Compound; Space group; Case; Method; Remark; Result; measured
SnSe2; I-42d; on the lattice of GeSe2; HSE06@PBE; -; calculated band gap 1.9 eV; unstrained SnSe2 (CdI2 type (C6), P-3m1): band gap = 1.0 eV (indirect)
trigonal SrInCrF6; P-31c; -; DFT (r2SCAN); -; total magnetic moment per atom 0.3 μ_B/atom; -
Ga3AlO6; R3; -; DFT-PBEsol; -; calculated direct gap E_g,dir 3.035 eV; Al0.5Ga1.5O3 (alloy, monoclinic beta, C2/m): band gap = 5.15 eV (film, XPS energy loss onset)
zinc-blende CdS; -; at 4 GPa; GW (G0W0 from PBE); -; calculated band gap 2.3 eV; CdS (sphalerite, F-43m) at ambient pressure: band gap = 2.42 eV (298 K)
cubic Ga4PN3; P-43m; -; DFT (LDA); -; bulk modulus B_0 157 GPa; -
trigonal La2Y2Al2O9; P3m1; -; DFT-PBE; doubtful; hole effective mass (harmonic mean over directions) 6.978 m_0; -
tetragonal CeLaTa2Te2; P4mm; -; DFT-PBE; -; V/N 30 Å³/atom; -
monoclinic Na4GeCS6; Cm; -; HSE06@PBE; -; calculated band gap 2.3 eV; -
orthorhombic TiSiTaC3; C2221; -; PW91; -; calculated band gap 0.0 eV; -
CoCu2; P-3m1; -; DFT-PBE; -; "DOS within ~0.2 eV of E_F 0.793 states/eV per atom; average Fermi velocity 3.918 10⁵ m/s; electron spin polarization in an energy window around E_F -59.34 %; largest atomic spin magnetic moment 1.694 μB"; -
beta-InSe; -; -; PBE+D3; doubtful: it includes the strain energy of another functional's geometry; formation enthalpy -0.5 eV/atom; InSe (phase not stated): formation enthalpy = -118 kJ/mol (298.15 K)
cubic Y3AlN4; P-43m; -; DFT-PBE; -; "calculated density 4.484 g/cm³; ⟨d_NN⟩ 2.094 Å; lattice parameter a 5.059 Å; mean Al-site bond distance (CN = 4) 1.992 Å"; -
tetragonal K3Cl2Br; I4/mmm; -; PET-OMAD-S (machine-learned potential); -; bulk modulus B_0 17 GPa; -
LiGaS2; P21; +2.4% uniaxial strain along [100]; HSE06@PBE; -; calculated direct gap E_g,dir 3.413 eV; unstrained LiGaS2 (Pna21): band gap = 4.15 eV
C14 TiZn2; P63/mmc; -; PET-OMAD-S (machine-learned potential); -; V/N 14 Å³/atom; volume = 15.19 Å³/atom (diffraction)
rhombohedral BiFeO3; -; +1.5% biaxial strain in the (0001) plane; DFT-PBE; doubtful: the k-points may have missed a band edge, or a crossing of bands; hole effective mass (harmonic mean over directions) 3.772 m_0; -
orthorhombic Fe2Mn3O8; Cmce; -; PBE+U; -; "lattice parameter a 6.017 Å; b 11.78 Å; c-axis lattice parameter 8.208 Å"; -
trigonal Ga3AlIn2N6; P31m; +1.5% uniaxial strain along [1-100]; DFT-PBEsol; -; "hole effective mass (harmonic mean over directions) 0.368 m_0; strain energy 1.972 meV/atom; uniaxial stress (+ tensile, − compressive) 3.371 GPa"; -
tetragonal CoNi4Si10; I4/mmm; -2% uniaxial strain along [100]; GFN1-xTB (tight binding); -; "strain energy 1.645 meV/atom; uniaxial stress (+ tensile, − compressive) -0.901 GPa"; -
Na5LiF6; C2/m; -1% uniaxial strain along [100]; DFT-PBE; -; V/N 12 Å³/atom; -
hexagonal BaTiS3; P63/mmc; -0.5% uniaxial strain along [1-100]; SevenNet-0+D3(BJ) (machine-learned potential); -; "strain energy 0.107 meV/atom; uniaxial stress (+ tensile, − compressive) -0.311 GPa"; -
tetragonal Cs2Ag2TiTe4; P42/mcm; -; DFT (r2SCAN); -; hole effective mass (harmonic mean over directions) 0.408 m_0; -
PbZnSe2; -; sheet, +3% biaxial strain in its plane; DFT (LDA); doubtful; ionization energy 6.3 eV; -
hexagonal ordered NiCuIn0.5Ga0.5; P-6m2; -; DFT-PBE; -; formation enthalpy 0.0 eV/atom; -